Computed values

At the r2SCAN level, Cd(Zn) in orthorhombic TaZnB4 (Pmmm) (1 of 4 replaced) shows a density of states within about 0.4 eV of the Fermi level of 0.171 states/eV per atom.

At the AM05 level, N(C) in trigonal Nb2C (P-3m1) (25% N doping, -1% biaxial strain in the (0001) plane) shows a density of states within about 0.4 eV of the Fermi level of 0.442 states/eV per atom.

According to PBEsol, a neutral N vacancy in delta′-NbN (P63/mmc) (36-atom cell) has a density of states within about 0.4 eV of the Fermi level of 0.295 states/eV per atom.

According to LDA, orthorhombic ordered Zr0.25Ti1.75N (Amm2) has a density of states within about 0.4 eV of the Fermi level of 0.542 states/eV per atom.

According to PBE, trigonal NbWMo (P3m1) has a density of states within about 0.4 eV of the Fermi level of 0.514 states/eV per atom.

At the PBEsol level, neutral Pd(Li) in Heusler LiPd2Ga (Fm-3m) (32-site supercell) (remark: doubtful) shows a density of states within about 0.4 eV of the Fermi level of 0.367 states/eV per atom.

According to r2SCAN, face-centered cubic Ag has a density of states within about 0.4 eV of the Fermi level of 0.272 states/eV per atom, a shear modulus (Hill average) of 30.29 GPa, a Young's modulus (Hill average) of 82.82 GPa, an elastic constant C11 of 125.6 GPa, an elastic constant C12 of 93.01 GPa and an elastic constant C44 of 45.83 GPa. Experimentally, Ag (Fm-3m) has a shear modulus of 30 GPa (fcc), a Young's modulus of 82.7 GPa (fcc), a C11 of 119 GPa (single crystal), a C12 of 93.67 GPa (fcc, single crystal, 300 K) and a C44 of 46.5 GPa (single crystal, 300 K).

At the r2SCAN level, orthorhombic ordered YNi4Ga0.5Al0.5 (Cmmm) shows a density of states within about 0.4 eV of the Fermi level of 0.608 states/eV per atom.

According to SCAN, Cl(F) (6-fold site) in CsAgF3 perovskite (16.7% Cl doping) has a density of states within about 0.4 eV of the Fermi level of 0.158 states/eV per atom.

At the r2SCAN level, 1T-PtSe2 (P-3m1) (under +2.4% of biaxial strain in the (0001) plane) shows a density of states within about 0.4 eV of the Fermi level of 0.228 states/eV per atom.

According to LDA, As substituting for Si (next to 1 Ni, 5 Pt and 2 Si) in NiPt3Si4 (Pm) (25% As) has a density of states within about 0.4 eV of the Fermi level of 0.342 states/eV per atom.

According to PBE, the (010) surface plane of MnP-type NiGe (3.5-Å-thick slab) has a density of states within about 0.4 eV of the Fermi level of 0.681 states/eV per atom.

According to r2SCAN, Sn substituting for Al (next to 8 Al, 2 W and 2 Zr) in ZrWAl6 (C2/m) (under +1% of biaxial strain in the (001) plane ({101} on the underlying tetragonal axes), 5.56% Sn) has a density of states within about 0.4 eV of the Fermi level of 0.264 states/eV per atom.

At the PBE+D3(BJ) level, As(Ge) (site 1 of 2) in monoclinic Si2CGe (Cm) (25% As doping) shows a density of states within about 0.4 eV of the Fermi level of 0.147 states/eV per atom.

At the LDA level, Ag6InSn (P4/mmm) (remark: doubtful) shows a density of states within about 0.4 eV of the Fermi level of 0.264 states/eV per atom.

At the r2SCAN level, triclinic Zr3CN2 (P-1) shows a density of states within about 0.4 eV of the Fermi level of 0.271 states/eV per atom.